Ba3LaO4 (#12), -4.5% biaxial strain in the (001) plane, other dimensions held
functional: PBEsol
remark: without LO-TO splitting
ω_max(Γ): 416 cm^-1

NaBeAs (#129)
functional: r²SCAN
heat of formation: -0.52 eV per atom

BAl3P2As2 (#25)
functional: GFN1-xTB (tight binding)
frequency of the lowest Γ-point optical mode (negative values denote imaginary frequencies): 23.41 cm^-1

KCdCl2Br (P4/mmm)
functional: LDA
computed smallest valence-to-conduction band gap at the same k-point: 1.888 eV

Ba4Ca4GaSn3 (P1)
functional: PBEsol
compression modulus: 21 GPa

LiGaC (F-43m)
functional: PBEsol
compression modulus: 129 GPa

LaScO3 (Imma)
functional: MACE-MPA-0 (machine-learned potential)
volume per atom: 13.5 A^3/atom
observed: LaScO3 (Pnma): volume 13.31 Å³/atom (diffraction)

Ba2CaSrNb2O9 (#164)
functional: HSE06
computed band-gap energy: 4.50 eV

HgZn3S2Te2 (R3m)
functional: PET-OMat-S (machine-learned potential)
volume per atom: 26.2 A^3/atom

AuNi5 (#65)
functional: PBEsol+DMFT
highest long-lived on-site d-electron moment in the paramagnetic (PM) phase: 0.357 μB
largest instantaneous d-shell moment m_inst: 1.034 μB
quasiparticle mass enhancement factor m*/mb: 2.430

LiI (#194)
functional: PBEsol
volume per atom: 30.7 A^3/atom
observed: LiI (Fm-3m): volume 27.00 Å³/atom (diffraction)

Ba3In2As3P (#5), at 1 GPa
functional: PBEsol
frequency of the lowest Γ-point optical mode (negative values denote imaginary frequencies): 40.04 cm^-1

Ti6IrPd (I4/mmm)
functional: HSE12s
volume per atom: 15.9 A^3/atom

Au2N2C2SO (Pm), +2% biaxial strain in the (001) plane
functional: r²SCAN+D3(BJ)
frequency of the lowest Γ-point optical mode (negative values denote imaginary frequencies): 41.04 cm^-1

Mg6Ir2Cu (#164)
functional: PBEsol
frequency of the lowest Γ-point optical mode (negative values denote imaginary frequencies): 50.92 cm^-1

NaAsS2 (#9)
functional: PBEsol
computed band-gap energy: 1.41 eV
observed: NaAsS2 (P21/c): band gap 2.23 eV

Sc3Ti2GaCo6 (#71)
functional: r²SCAN
remark: doubtful
net spin moment: 0.19 μB per atom

beta-BeO
functional: LDA
volume per atom: 7.0 A^3/atom
observed: volume 6.97 Å³/atom (diffraction)

Zr2PtS2Se4 (#156)
functional: rVV10
frequency of the lowest Γ-point optical mode (negative values denote imaginary frequencies): 24.11 cm^-1

Ta2Mo (#164)
functional: r²SCAN
heat of formation: -0.11 eV per atom

K2PbHfTe4 (#10), at 0.5 GPa
functional: HSE06
a: 7.881 Å
lattice parameter b: 4.372 Å
unit cell dimension c: 8.419 Å
density: 5.816 g/cc
average nearest-neighbor distance: 3.096 Å
minimum distance from Hf to its nearest neighbors: 2.879 Å

Sc6AlN7 (#71), +1.6% biaxial strain in the (001) plane, other dimensions held
functional: r²SCAN
mean in-plane normal stress in the tension-positive convention: 8.206 GPa

CoPdAgIn (#47)
functional: r²SCAN
frequency of the lowest Γ-point optical mode (negative values denote imaginary frequencies): 93.11 cm^-1

CaCo2SiP (#42)
functional: rev-vdW-DF2
volume per atom: 14.2 A^3/atom

W4MoC4 (#87)
functional: HSE06
heat of formation: 0.15 eV per atom

W2VC2Si (#8)
functional: HSE06
remark: doubtful: it includes the strain energy of another functional's geometry
heat of formation: 0.10 eV per atom

SrEuCu2As2 (#164)
functional: r²SCAN
net spin moment: 1.17 μB per atom

LiSrSb (#187)
functional: PBEsol+D3(BJ)
remark: doubtful: the gap is so narrow that the bands may be inverted
average electron effective mass: 0.59 m0

GaSiCN (#156)
functional: LDA
volume per atom: 10.7 A^3/atom

Sc6O (#162), -1.5% uniaxial strain along [0001]
functional: HSE06
mean density of states in a window of roughly ±0.2 eV centred on EF: 1.067 states/eV per atom
energy relative to the unstrained structure: 2.053 meV/atom
applied uniaxial stress (σ > 0 for tension): -2.015 GPa

ScAg5 (P4/mmm)
functional: LDA
volume per atom: 16.9 A^3/atom

In3AsSeS (#5)
functional: HSE06
computed band-gap energy: 0.00 eV